DFT results

chalcopyrite ZnGeAs2 (I-42d); PBEsol+D3(BJ); max. Γ phonon freq. (computed cell) 278.9 1/cm
wolframite-type magnesium molybdate (P2/c, monoclinic); optB86b-vdW; V/N 10.9 Å³/atom; vs measured: MgMoO4 (C2/m): volume 13.23 Å³/atom (293 K, diffraction)
Ti$_3$Ga (Cmcm, orthorhombic), cell parameters taken from Ti$_3$Si; DFT (PBEsol); electrical resistivity at 300 K 51.7 micro-ohm cm
TiTaWPt (F$\bar{4}$3m, cubic); PET-MAD-S 1.6 (machine-learned potential); minimum optical phonon frequency ω$_{min}$ at the Γ point (imaginary modes negative) 126.5 1/cm
CaInAlTe$_4$ (P4/nbm, tetragonal); MACE-MPA-0 (machine-learned potential); B$_0$ 23 GPa
MgNi$_2$Cu$_3$ (P6/mmm, hexagonal); HSE12s; V/N 13.4 Å³/atom
Fe$_3$SnAl$_2$ (P4/mmm, tetragonal); HSE03; net magnetization 1.31 Bohr magnetons per atom
NaAlP$_2$Se$_4$S$_2$ (P1, triclinic); r2SCAN+D3(BJ)-ATM; hole effective mass (harmonic mean over directions) 1.072 m0; mixing enthalpy with respect to C2 NaAlP$_2$Se$_6$ and C2 NaAlP$_2$S$_6$ 5.841 meV/atom
La2InCd (P4/mmm); r2SCAN meta-GGA; density of states within about 0.2 eV of the Fermi energy 0.999 states/eV per atom; mean Fermi speed 2.576 10⁵ m/s
Ti3As4 (I-43d); SG4; formation energy -0.71 eV atom⁻¹
LaNiO3 (R-3c); HISS; density of states within about 0.4 eV of the Fermi energy 0.084 states/eV per atom; spin polarisation in the vicinity of the Fermi level 100 %; maximum atom-resolved spin moment 1.236 Bohr magnetons
LaScGa$_2$ (P4/mmm, tetragonal); optB88-vdW; formation energy -0.59 eV atom⁻¹
2H-SnS2 (P-3m1), +0.8% biaxial strain in the (10-10) plane; DFT-LDA (remark: without LO-TO splitting); maximum zone-center phonon frequency (no LO-TO splitting) 337 1/cm; vs measured: unstrained SnS2 (P-3m1): highest zone-centre phonon 339 cm⁻¹ (single crystal, room-temperature far-infrared reflectivity)
Ti$_6$SiAs (Pm$\bar{3}$, cubic); PET-MAD-S 1.6 (machine-learned potential); V/N 15.5 Å³/atom
CsAgSnCl6 (P312); r2SCAN0; calculated minimum direct energy gap 4.375 eV
HfZrPtSe$_3$STe$_2$ (Cm, monoclinic); r2SCAN+D3(BJ) (remark: doubtful); electron band mass 2.14 m0
MnHfO3 (R-3); r2SCAN meta-GGA; ρ$_{calc}$ 7.721 g/cm³; average nearest-neighbor distance ⟨d$_{NN}$⟩ 2.052 Å; a-axis length 5.396 Å; cell length c 14.40 Å; mean Hf-site bond distance (CN = 6) 2.097 Å
Mo$_2$GaC MAX phase, ε_[1$\bar{1}$00] = +1%, uniaxial; r2SCAN meta-GGA (remark: without LO-TO splitting); maximum zone-center phonon frequency (no LO-TO splitting) 604 1/cm
SbP$_3$O$_4$F$_4$ (P1, triclinic), cell parameters taken from SbAs$_3$O$_4$F$_4$; rVV10; average nearest-neighbor distance ⟨d$_{NN}$⟩ 1.693 Å; mean P-site bond distance (CN = 3) 1.664 Å
NiAs-type magnesium selenide (P6$_3$/mmc, hexagonal), ε$_{biax}$ = +3% in the (0001) plane; DFT (PBEsol); strain energy E$_s$ 14.38 meV/atom; average in-plane stress (σ$_{xx}$ + σ$_{yy}$)/2 (tensile > 0) 3.991 GPa
VPt$_3$Zn$_2$ (P4/mmm, tetragonal); HSE06 hybrid DFT; formation energy -0.68 eV atom⁻¹
Nb$_2$Cu$_3$Ag (P$\bar{6}$m2, hexagonal); RPA@r2SCAN; formation energy 0.08 eV atom⁻¹
K$_2$PbSe$_2$O$_8$ (R$\bar{3}$m, rhombohedral); RS-DDH; calculated E$_g$ 6.71 eV
monoclinic HfO2 (P21/c); DFT (PBEsol); one-third of the trace of the high-frequency dielectric tensor 4.949; zero-frequency electronic refractive index (directional average) 2.225; vs measured: HfO2 (monoclinic, P21/c): refractive index 1.88 (film, at 630 nm, sputtered 120 min, 410 nm thick, spectrophotometry); HfO2 (phase not stated): electronic permittivity 4 (refractive index squared)
Ag2PS3 (Imm2); HSE06 hybrid DFT; V/N 21.7 Å³/atom; vs measured: Ag2PS3 (P212121): volume 20.21 Å³/atom (diffraction)
HfRh$_2$Cu (P4/mmm, tetragonal); DFT-LDA; density of states within about 0.2 eV of the Fermi energy 0.843 states/eV per atom; mean Fermi speed 2.962 10⁵ m/s; shear modulus (VRH average) 99.07 GPa; Hill Young's modulus E$_H$ 260.2 GPa; c$_{11}$ 329.1 GPa; c$_{12}$ 161.2 GPa
Y$_2$SiMoO$_8$ (I$\bar{4}$, tetragonal), ε$_{biax}$ = +2.4% in the (001) plane; DFT (PBEsol); minimum optical phonon frequency ω$_{min}$ at the Γ point (imaginary modes negative) 105.0 1/cm; one-third of the trace of the high-frequency dielectric tensor 4.757; zero-frequency electronic refractive index (directional average) 2.181; optical birefringence (extraordinary minus ordinary) -0.100
ordered In$_{0.75}$Al$_{0.25}$P$_{0.5}$Sb$_{0.5}$ (Pmm2, orthorhombic), cell parameters taken from In$_3$AlAs$_2$Sb$_2$; r2SCAN meta-GGA; average nearest-neighbor distance ⟨d$_{NN}$⟩ 2.660 Å; mean P-site bond distance (CN = 4) 2.609 Å
CaAg (Cmcm, orthorhombic); DFT (PBEsol); V/N 25.9 Å³/atom; vs measured: volume 27.22 Å³/atom (diffraction)
Ca$_4$TeSeF$_4$ (Cmmm, orthorhombic), ε$_{biax}$ = +1% in the (001) plane; HSE06 hybrid DFT; a-axis length 5.547 Å; cell length b 12.54 Å; cell length c 5.449 Å; ρ$_{calc}$ 3.881 g/cm³; average nearest-neighbor distance ⟨d$_{NN}$⟩ 2.529 Å; shortest F nearest-neighbour distance 2.340 Å
B2 ruthenium aluminide (Pm$\bar{3}$m, cubic), ε$_{biax}$ = +1.5% in the (110) plane; DFT-LDA; density of states within about 0.2 eV of the Fermi energy 0.778 states/eV per atom; mean Fermi speed 5.656 10⁵ m/s; strain energy E$_s$ 7.509 meV/atom; average in-plane stress (σ$_{xx}$ + σ$_{yy}$)/2 (tensile > 0) 6.206 GPa
ordered In$_{0.75}$Ga$_{0.25}$P$_{0.75}$As$_{0.25}$ (Cm, monoclinic); DFT-LDA; V/N 24.2 Å³/atom